Simulation summary

With PBE, we obtain for the CoNiSi2 (100) surface (space group Pmn2_1) (9.5 Å thin film) an E_vac − EF of 4.69 eV. Calculations on the D022 NbAl3 (100) surface (space group I4/mmm) (3.8 Å thin film) with PBEsol yield an E_vac − EF of 4.18 eV. Calculations on the (11-20) surface of GaAl2P3 (space group P3m1) (7.7 Å film) with PBEsol yield a valence band maximum below the vacuum level of 5.64 eV. Calculations on TaNbAsP (space group Imm2) with PET-OMat-S (machine-learned potential) yield a mean atomic volume of 16.9 Å3/atom. With PBEsol, we obtain for the WMo (100) surface (space group C2/m) (4.4 Å thin film) an E_vac − EF of 4.55 eV. Calculations on the AuCuSn2 (10-10) surface (space group P-3m1) (11.0 Å thin film) with WC yield a near-Fermi-level density of states (DOS, window half-width ≈ 0.2 eV) of 0.471 states/eV per atom. With PBE, we obtain for a Sb atom occupying a Ge lattice site (Sb_Ge) in Mg4SnGe (space group P4/mmm) (1 out of 4) (remark: doubtful: it includes the strain energy of another functional's geometry) a ΔE_sub of -0.15 eV. With PBE, we obtain for the In2GaAl2P5 (11-20) surface (space group R3m) (6.0 Å thin film) a valence band maximum below the vacuum level of 5.36 eV. With PET-MAD-S 1.6 (machine-learned potential), we obtain for WMoSi4 (space group C2/m) (remark: without LO-TO splitting) an ω_max(Γ) of 435 1/cm. Calculations on InGaAlAs3 (space group Cm) with PET-OMAD-S+D3(BJ) (machine-learned potential) yield a mean atomic volume of 23.7 Å3/atom. Calculations on MgHgS2 (space group R3m) with GLLB-SC yield a calculated direct band gap of 1.757 eV. With HSE06@PBE, we obtain for the In3AlGa2N6 (10-10) surface (space group P31m) (10.1 Å thin film) a valence band maximum below the vacuum level of 6.11 eV. Calculations on a sheet of Mo2S3Se (space group Pm) (1 monolayer) with HSE06@PBE yield a calculated band-gap energy of 2.12 eV. In experiments on Mo2S3Se (alloy, P63/mmc), the optical gap is 1.79 eV (1 layer, photoluminescence). With PBE, we obtain for the (010) surface of MgGeP2 (space group Pna21) (8.2 Å film) a specific surface energy of 0.58 J/m². With PBEsol+SOC, we obtain for the (0001) surface of hcp Ru (space group P63/mmc) (12.9 Å film) an E_vac − EF of 5.14 eV. Experimentally, it has a work function of 5.52 eV (single crystal, (0001) face, photoemission). Calculations on PbSnSe3 (space group R3m) with rev-vdW-DF2 yield a calculated band-gap energy of 0.00 eV.